First-principles data

tetragonal perovskite HfO<sub>3</sub>Sr, ε<sub>biax</sub> = -2.25% in the (001) plane | MACE-MPA-0+D3(BJ) (machine-learned potential) | E(ε) − E(0) 13.58 meV/atom | average in-plane stress (σ<sub>xx</sub> + σ<sub>yy</sub>)/2 (tensile > 0) -7.352 GPa
C<sub>3</sub>NbTa<sub>2</sub> (Immm), under uniaxial strain of -3.6% in the [100] direction | DFT (PBEsol) | a 3.030 Å | unit-cell edge length b 4.464 Å | lattice constant c 9.570 Å | D<sub>calc</sub> 12.59 g/cm^3 | average distance from each atom to its closest neighbor 2.196 Å | shortest Ta–neighbor distance in the first coordination shell 2.191 Å
Ti3AlC (Pm-3m) | DFT (r2SCAN) | lowest zone-centre optic mode frequency (negative when imaginary) 220.0 1/cm
Ga<sub>2</sub>Ge<sub>2</sub>Te<sub>5</sub> (P-3m1) | rVV10 | average volume per atom 28.5 Å3/atom
C15 HfW<sub>2</sub> | DFT (PBE) | a 7.618 Å | D<sub>calc</sub> 16.41 g/cm^3 | average distance from each atom to its closest neighbor 2.848 Å | shortest Hf–neighbor distance in the first coordination shell 3.158 Å | d<sub>max</sub> from Hf to its first coordination shell 3.299 Å; vs observed: a = 7.599 Å (diffraction), density 16.8 g/cm³ (approximate)
AlIn<sub>3</sub>O<sub>6</sub> (Cm) | MACE-MPA-0 (machine-learned potential) | modulus of rigidity (Hill average) 44.56 GPa | Young's modulus E in the Hill approximation 117.8 GPa | ν (Hill average) 0.321 | speed of sound (longitudinal, polycrystalline) 5.391 km s⁻¹ | transverse acoustic velocity v<sub>T</sub> in polycrystalline form 2.768 km s⁻¹ | Debye characteristic temperature from elastic data 389.1 K
CdMgSSe (P3m1), ε<sub>biax</sub> = -2.4% in the (10-10) plane | HSE06@PBE | theoretical minimum direct energy gap 2.187 eV
Al<sub>6</sub>GaSb<sub>7</sub> (R3m) | DFT (PBE) | formation energy -0.17 eV/atom
SnPtTe4 (P2/m), -3% biaxial strain in the (010) plane | DFT (PBEsol) (remark: doubtful) | density of electronic states g(E) within roughly 0.2 eV on either side of the Fermi level 0.413 states/eV per atom
rock-salt AgBr (Fm-3m) | PET-MAD-S 1.6 (machine-learned potential) | average volume per atom 24.3 Å3/atom; vs observed: volume 24.07 Å³/atom (diffraction)
Mo2RhPt (Pmm2), +1.6% biaxial strain in the (100) plane, other dimensions held | MACE-MPA-0 (machine-learned potential) | E(ε) − E(0) 13.55 meV/atom | average in-plane stress (σ<sub>xx</sub> + σ<sub>yy</sub>)/2 (tensile > 0) 8.560 GPa
MoSe<sub>2</sub>, two-dimensional (2D) nanosheet, +2.25% equibiaxial in-plane strain | MS2 | m<sub>e</sub>* 0.45 m₀
As<sub>2</sub>Ga<sub>4</sub>PSb (P-42m) | DFT (PBE) | formation energy -0.28 eV/atom
GaInN<sub>2</sub> (P3m1) | PBE0 | theoretical band gap 2.10 eV; vs observed: In0.5Ga0.5N (alloy, wurtzite, P63mc): band gap 1.75 eV (film, 295 K, optical absorption)
CdO<sub>2</sub>Sn (P4/nmm) | DFT (PBEsol) | formation energy -0.97 eV/atom
AgAs<sub>2</sub>AuMn<sub>2</sub> (P-4m2) | SevenNet-l3i5 (machine-learned potential) | lowest zone-centre optic mode frequency (negative when imaginary) 18.17 1/cm
F<sub>6</sub>Mn<sub>4</sub>O (Ccce) | DFT (r2SCAN) | total magnetic moment per atom 0.00 μB per atom
Al<sub>2</sub>Pd<sub>3</sub>Zn<sub>3</sub> (Pmm2), 6 GPa | PET-OMat-S (machine-learned potential) | average volume per atom 14.1 Å3/atom
strontianite (CO<sub>3</sub>Sr) | HSE06@PBE | theoretical band gap 6.52 eV
FMnSbSr (P4/nmm), ε<sub>biax</sub> = +0.75% in the (001) plane | DFT (PBE) | largest atomic spin magnetic moment 4.304 μB
Cl<sub>2</sub>Ga (Pnna), ε<sub>biax</sub> = +1.5% in the (001) plane | HSE06@PBE | theoretical band gap 4.68 eV
GaIn4P4As (R3m) | DFT (PBEsol) | lowest zone-centre optic mode frequency (negative when imaginary) 35.01 1/cm
Fe<sub>3</sub>Sb (Pm-3m) | DFT (PBE) | lowest zone-centre optic mode frequency (negative when imaginary) 117.5 1/cm
Cs2HF (R-3m), -1.2% uniaxial strain along [0001] | HSE06@PBE | theoretical minimum direct energy gap 4.487 eV
MoN<sub>2</sub>W (P-3m1) | DFT (PBE) | lowest zone-centre optic mode frequency (negative when imaginary) 132.3 1/cm
PbGeSSe (Pmc21), -1.5% biaxial strain in the (010) plane | DFT (LDA) | m<sub>e</sub>* 0.23 m₀
Cu<sub>2</sub>GeHfO<sub>6</sub> (R3), 4 GPa | DFT (PBEsol) | average volume per atom 10.2 Å3/atom
CNRu<sub>2</sub>Ti<sub>2</sub> (I-4m2) | PET-OMat-S (machine-learned potential) | lowest zone-centre optic mode frequency (negative when imaginary) 41.31 1/cm
NiPdPt<sub>2</sub>Si<sub>4</sub> (Pm) | DFT (r2SCAN) | average volume per atom 14.3 Å3/atom
AlGaInP<sub>3</sub> (P3m1) | PET-MAD-S 1.6 (machine-learned potential) | formation energy -0.51 eV/atom
Al<sub>2</sub>As<sub>3</sub>GaInSb (P1) | DFT (PBEsol) | theoretical band gap 0.35 eV
HfNbP2 (P-6m2) | DFT (PBE) | density of electronic states g(E) within roughly 0.2 eV on either side of the Fermi level 0.424 states/eV per atom